DFT results

Within DFT-r2SCAN, RbNb2O5 [Cmmm] is found to have a volume of 13 Å3/atom.

GeSiN<sub>2</sub>O [#8] (-2.4% equibiaxial strain in (001)) was studied in DFT-PBEsol, where its out-of-plane strain ε<sub>⊥</sub> for the (001) orientation equals 1.258 %.

Within DFT-PBE, tetragonal TiBaO<sub>3</sub> [#99] (+1.2% equibiaxial strain in (110)) is found to have a total energy per atom referenced to zero strain of 2.672 meV/atom and an average in-plane normal stress (+ tensile, − compressive) of 2.658 GPa.

beta-tridymite SiO<sub>2</sub> (uniaxial strain ∥ [1-100]: -1%) was studied in DFT-PBEsol, where its cell parameter a equals 5.221 Å, its lattice constant c equals 8.592 Å, its volumetric mass density equals 1.953 g cm⁻³, its nearest-neighbor distance averaged over all atoms equals 1.606 Å, its shortest Si–neighbor distance in the first coordination shell equals 1.604 Å and its longest Si–X distance (X = first-shell neighbor) equals 1.608 Å. As measured, unstrained SiO2 (high tridymite, P63/mmc) has a density of 2.2 g/cm³ (high-temperature form). As measured, unstrained SiO2 (α-tridymite, P63/mmc) has a = 5.01, c = 8.18 Å (hexagonal cell).

Within DFT-PBEsol, BiNi<sub>2</sub>Y<sub>2</sub>Sb [#160] (-3% equibiaxial strain in (0001)) is found to have an out-of-plane strain ε<sub>⊥</sub> for the (0001) orientation of 2.602 %.

Within r²SCANh, ScGa<sub>2</sub>B<sub>3</sub>N<sub>6</sub> [#146] (P = 3 GPa) is found to have a calculated energy gap of 2.3 eV.

GeSb2Te4 [I-4m2] was studied in PET-OMat-S (machine-learned potential), where its volume equals 32 Å3/atom.

Within PW91, SnReS4 [P-6m2] is found to have a DOS near E<sub>F</sub> (about ±0.2 eV) of 0.376 states/eV per atom.

Hg<sub>2</sub>Pb<sub>2</sub>SeTe<sub>3</sub> [#8] was studied in PET-OMAD-S (machine-learned potential), where its K<sub>0</sub> equals 34 GPa.

Within DFT (LDA), BiSe [#194] is found to have a volume of 27 Å3/atom. As measured, BiSe (Fm-3m) has a volume of 26.87 Å³/atom (diffraction).

Within DFT-r2SCAN, Sr<sub>3</sub>RbAsSe<sub>2</sub> [#123] (-3% equibiaxial strain in (001)) is found to have a DOS near E<sub>F</sub> (about ±0.2 eV) of 0.177 states/eV per atom, a total energy per atom referenced to zero strain of 17.42 meV/atom and an average in-plane normal stress (+ tensile, − compressive) of -2.655 GPa.

Y<sub>2</sub>PCl<sub>3</sub> [#123] (+0.75% equibiaxial strain in (100)) was studied in DFT-PBEsol (remark: doubtful), where its DOS near E<sub>F</sub> (about ±0.2 eV) equals 0.239 states/eV per atom.

Within DFT-PBEsol, Ni<sub>2</sub>CoMn [#47] (ε = +1% along [100], all other strain components zero) is found to have a DOS near E<sub>F</sub> (about ±0.4 eV) of 1.270 states/eV per atom, a largest atomic spin magnetic moment of 2.784 μB, a total energy per atom referenced to zero strain of 1.181 meV/atom and a uniaxial tensile stress (negative in compression) of 3.563 GPa.

Within r²SCAN+D3(BJ), In<sub>8</sub>Te<sub>3</sub>Se<sub>3</sub>S<sub>2</sub> [#6] is found to have a volume of 31 Å3/atom.

Within MACE-MPA-0 (machine-learned potential), ZrSc<sub>2</sub>BaS<sub>4</sub> [#12] is found to have a Hill-averaged shear modulus G<sub>H</sub> of 34.45 GPa and an E<sub>VRH</sub> of 86.40 GPa.

PtFe<sub>2</sub>Os [#123] was studied in DFT-PBE, where its DOS near E<sub>F</sub> (about ±0.4 eV) equals 0.987 states/eV per atom and its largest atomic spin magnetic moment equals 2.411 μB.

PtGd<sub>4</sub>Mg [#216] was studied in PBE+U, where its largest atomic spin magnetic moment equals 7.080 μB.

Within PET-OMat-S (machine-learned potential), MgCaSeTe [#160] (remark: without LO-TO splitting) is found to have a top zone-centre optical mode of 260 cm-1.

Sc<sub>2</sub>GeSiO<sub>7</sub> [#8] (P = 12 GPa) was studied in PBE0, where its calculated energy gap equals 7.6 eV.

Al<sub>4</sub>MnNd [#63] was studied in DFT-PBE, where its volume equals 19 Å3/atom.

Within PBEsol+D3(BJ), Ag<sub>5</sub>In<sub>3</sub>O<sub>4</sub> [#12] is found to have a DOS near E<sub>F</sub> (about ±0.4 eV) of 0.224 states/eV per atom.

Within DFT-PBE, In2GaAlS6 [P-6m2, no. 187] (at 2 GPa) is found to have a harmonic average of the effective mass of holes over crystal directions of 0.823 m₀.

Within DFT (LDA), SnPbO<sub>2</sub> [#99] (+2.4% equibiaxial strain in (001)) is found to have a softest optical mode frequency at q = 0 (negative if unstable) of 100.3 cm-1.

ScYO<sub>3</sub> [#156] was studied in GW (G0W0 from LDA), where its calculated energy gap equals 5.7 eV. As measured, ScYO3 (phase not stated) has a band gap of 5.8 eV (film, co-sputtered on Ge).